PRbSe6 in Pca21 was studied in r²SCAN0, where its a equals 11.930 Å, its unit-cell parameter b equals 7.005 Å and its c-axis length equals 11.721 Å. Experimentally, it has a = 11.776, b = 6.858, c = 11.46 Å (293 K, diffraction, on the paper's own axes). Within DFT-r2SCAN, chalcopyrite CuInSe2 is found to have a longitudinal velocity of sound of 4.04 km s⁻¹, a shear wave velocity of 2.03 km s⁻¹ and a Debye temperature of 230 K. As measured, it has a longitudinal speed of sound of 4.143 km/s (polycrystal, 295 K, ultrasonic pulse-echo), a transverse speed of sound of 1.982 km/s (polycrystal, 295 K, ultrasonic pulse-echo) and a Debye temperature of 221.9 K (chalcopyrite). Within r²SCANh, Ba2GaTe5Y in Cmc21 (lattice parameters and atomic positions from r2SCAN+rVV10) is found to have a calculated lowest direct bandgap of 1.17 eV. Experiment gives it a band gap of 1.08 eV (powder, diffuse reflectance). Within vdW-DF-cx, body-centered orthorhombic BeH2 is found to have a bulk modulus of 26 GPa. Within r²SCAN+rVV10, chalcopyrite CuGaS2 is found to have an effective isotropic shear modulus μ of 39.1 GPa, a tensile modulus (isotropic) of 102 GPa, an isotropic Poisson's ratio of 0.309, a C11 of 121 GPa, a C12 of 72.5 GPa and a C13 of 74.0 GPa. Br3CsMn in P63/mmc was studied in DFT-PBEsol, where its volume equals 31 Å^3/atom. As measured, it has a volume of 32.76 Å³/atom (diffraction). Within r²SCAN+rVV10 with independent particles and G0W0's gap, InP (lattice parameters and atomic positions from r2SCAN+rVV10) is found to have an electronic dielectric constant of 9.08. Experimentally, InP (F-43m) has an electronic permittivity of 9.61. Within PET-OMat, Reuss's bound at 300 K, on a structure that the potential relaxed and DFT didn't, tetragonal BaO4W is found to have a bulk modulus of 50 GPa. Experimentally, it has a bulk modulus of 52 GPa (scheelite, 300 K, powder x-ray diffraction under pressure). B4O7Sr in Pmn21 was studied in revPBE+D3, where its volume equals 8 Å^3/atom. In the lab, it shows a volume of 8.42 Å³/atom (diffraction). sigma-phase AlTa2 was studied in revPBE, where its enthalpy of formation equals -0.2 eV/atom. In experiments on it, the formation enthalpy is -34.2 kJ/mol (298 K, Knudsen effusion mass spectrometry). orthorhombic I was studied in optB88-vdW, where its a equals 7.402 Å, its unit-cell parameter b equals 4.581 Å and its c-axis length equals 9.733 Å. In the lab, I (Cmce) shows a = 4.78, c = 9.77 Å (on the paper's own axes). V4O7 in P-1 was studied in HSE06+D3, where its V spin magnetic moment ms equals 1.46 μB. Within rev-vdW-DF2, Cs2AgF4 in Cmce is found to have an Ag spin magnetic moment ms of 0.43 μB. Within HSEsol, AlB2-type B2Mg is found to have an effective isotropic shear modulus μ of 129 GPa, a tensile modulus (isotropic) of 304 GPa, an isotropic Poisson's ratio of 0.176, a C11 of 446 GPa, a C12 of 65.4 GPa and a C13 of 33.8 GPa. In the lab, it shows a shear modulus of 115.6 GPa (polycrystal, 295 K, resonant ultrasound spectroscopy), a Young's modulus of 385 GPa (single crystal, 60 mN load, inclusion grains in sintered sample, nanoindentation) and a Poisson's ratio of 0.183 (ceramic, resonant ultrasound spectroscopy). BeO4S in I-4 was studied in revTPSS, where its volume equals 12 Å^3/atom. As measured, it has a volume of 11.59 Å³/atom (diffraction). orthorhombic InLiS2 was studied in RPBE, where its volume equals 24 Å^3/atom. In experiments on it, the volume is 22.43 Å³/atom (diffraction).